Calculated properties

compound & symmetry & case & functional & remark & result & experiment \\
\hline
GaAl$_2$Sb$_2$As & Cm & Sn$_\text{Al}$ defect, sublattice concentration 1/10 & TPSS & doubtful: it includes the strain energy of another functional's geometry & substitution energy 0.9 eV & - \\
alpha-cristobalite SiO2 & P41212 & (100) surface, 10.2 Å film & PBE & - & surface energy 1.9 J/m² & SiO2 (amorphous): mean surface energy 0.26 J/m² (296 K, total surface energy, anhydrous, heat of solution) \\
NiO & R$\bar{3}$m & neutral V$_\text{Ni}$ defect, 28-atom supercell & LAK & - & computed widest gap near the Fermi level 1.923 eV; computed gap between filled and empty levels 0.000 eV & undoped NiO (R-3m): band gap 3.5 eV (4 K, optical reflectivity) \\
C14 Laves phase TiFe$_2$ & P6$_3$/mmc & (10$\bar{1}$0)-oriented surface, slab thickness = 7.9 Å & LDA & - & work function 4.3 eV & - \\